DFT results

formula	space group	system	theory	remark	result	experiment
tetragonal scheelite INaO4	-	biaxial ε∥ = +1.5%, (001) plane	optB88-vdW	doubtful	hole mass (harmonic mean over directions) 4.047 m_e	-
Mn-Co-Ni compound MnCoNi6	Pmm2	-	GGA-PBE	-	lattice constant a 4.076 Å; lattice constant b 5.016 Å; lattice constant c 4.363 Å; density 8.675 g/cm³; mean distance to the nearest neighbour 2.474 Å; shortest distance from Ni to its first shell of neighbours 2.445 Å	-
AlAsGaSb	R3m	-	PBE+D3	-	volume 26.6 Å³/atom	-
O8Si3Sn	R3m	-	HSE06@PBE	-	computed band gap 5.16 eV	-
MoVS2Se2	P3m1	+3% biaxial strain in the (0001) plane, other dimensions held	PBE+D3(BJ)	-	largest spin moment on one atom 0.758 μB; energy relative to the unstrained cell 21.64 meV/atom; mean in-plane stress, positive in tension 6.227 GPa	-
GeSi2	C2/m	+3.6% strain applied along the [100] axis	optB86b-vdW	-	volume 21.9 Å³/atom	-
AsGa3PSb	Imm2	-	SevenNet-0 (machine-learned potential)	-	formation energy -0.28 eV/atom	-
Co-Cu-Al compound CoCuAl2	P3m1	-	EAM (force field)	doubtful: it relaxed to a cell whose proportions differ from the given one's by over 8%	bulk modulus 89 GPa	-
ZrSn3S8	C2/m	+1% uniaxial strain along [010]	DFT-LDA	doubtful: the gap is so narrow that the bands may be crossed or inverted	computed smallest direct gap 0.395 eV	-
NaF (sodium fluoride)	Fm-3m	cell parameters taken from AgF	HSE	-	computed smallest direct gap 7.637 eV	unstrained NaF (Fm-3m): band gap = 11.5 eV
HfO4Si	P2	-	GGA-PBEsol	-	electron effective mass 0.59 m_e	-
Li2PdO2 (lithium palladium oxide)	Immm	-1.5% strain applied along the [010] axis	GGA-PBEsol	-	lattice constant a 2.991 Å; lattice constant b 3.720 Å; lattice constant c 9.121 Å; density 4.985 g/cm³; mean distance to the nearest neighbour 1.933 Å; shortest distance from Li to its first shell of neighbours 1.909 Å	Li2PdO2 (Immm): a = 2.975, b = 3.74, c = 9.354 Å (diffraction, on the paper's own axes); unstrained Li2PdO2 (Li2CuO2 type, Immm): density = 4.85 g/cm³ (single crystal, X-ray density, single-crystal X-ray diffraction)
Co4SnP (cobalt tin phosphide)	P-6m2	-	RPBE	-	magnetic moment 0.29 μB/atom	-
Bi3Se4Br	C2/m	+1.6% uniaxial strain along [010]	GGA-PBEsol	-	longest distance from Se to its first shell of neighbours 2.847 Å; mean transverse strain -0.473 %	-
AlGa2N3	P3m1	-	PET-OMat-S (machine-learned potential)	-	volume 11.4 Å³/atom	-
LaLiOS	P4/nmm	-	GGA-PBE	without LO-TO splitting	highest zone-center phonon 499 cm-1	-
KCoInF6 (potassium cobalt indium fluoride)	Imma	-	PBE+U	-	magnetic moment 0.33 μB/atom	-
K3Cl2Br	P-3m1	-	GGA-PBE	-	formation energy -1.85 eV/atom	-
CGe2Si	R3m	-	optB88-vdW	doubtful: it includes the strain energy of another functional's geometry	formation energy 0.47 eV/atom	-
Ge4Ni4Pd3Si	I4mm	-	PET-OMat-S (machine-learned potential)	-	volume 14.1 Å³/atom	-
rock-salt CHf	Fm-3m	+2% biaxial strain parallel to (001), zero out-of-plane strain	GGA-PBEsol	-	density of states within about 0.2 eV of the Fermi level 0.144 states/eV per atom; energy relative to the unstrained cell 18.38 meV/atom; mean in-plane stress, positive in tension 11.59 GPa	-
C2N2SrTe2	C2/c	-	GGA-PBEsol	doubtful	hole mass (harmonic mean over directions) 1.173 m_e	-
Hf-Nb-Cr-Mo compound HfNbCr2Mo4	P4/mmm	-	AM05	doubtful: it includes the strain energy of another functional's geometry	formation energy 0.07 eV/atom	-
W3MoB8 (tungsten molybdenum boride)	P3m1	-	DFT-LDA	doubtful: it includes the strain energy of another functional's geometry	formation energy -0.40 eV/atom	-
Pt-Ag-Cu compound PtAgCu3	Cm	[010], [001] shear strain component = +2.25%	EAM (force field)	-	energy relative to the unstrained cell 0.659 meV/atom; shear stress 0.703 GPa	-
cubic BaTiO3	Pm-3m	+2% uniaxial strain along [001]	PET-MAD-S 1.6+D3(BJ) (machine-learned potential)	-	energy relative to the unstrained cell 3.824 meV/atom; uniaxial stress, positive in tension 4.747 GPa	-
LuGaO3 (lutetium gallium oxide)	P63/mmc	-3.6% strain applied along the [1-100] axis	GGA-PBEsol	-	energy relative to the unstrained cell 9.131 meV/atom; uniaxial stress, positive in tension -6.698 GPa	-
BiO4Sb	Cmmm	biaxial ε∥ = +1.6%, (001) plane	GW (G0W0 from PBE)	-	computed band gap 1.84 eV	-
N8Si3Zr3	P-6	-	PET-OMat-S+D3(BJ) (machine-learned potential)	-	elastic constant C44 28.42 GPa; Poisson's ratio (Hill average) 0.403; longitudinal speed of sound in a polycrystal 5.663 km/s; transverse speed of sound in a polycrystal 2.279 km/s; elastic Debye temperature 323.0 K	-
L12 Ni3Pt	Pm-3m	-	GGA-PBEsol	-	magnetic moment 0.59 μB/atom	saturation moment per atom = 0.38 μB (Cu3Au type (L1_2), ordered, annealed, ordered; extrapolated to 0 K)
α-GeTe	R3m	-	HSE	-	computed band gap 0.64 eV	band gap = 0.6 eV (distorted rock salt)
phenacite-type Ge3N4	-	-	PBE0@PBE	-	computed band gap 4.60 eV	-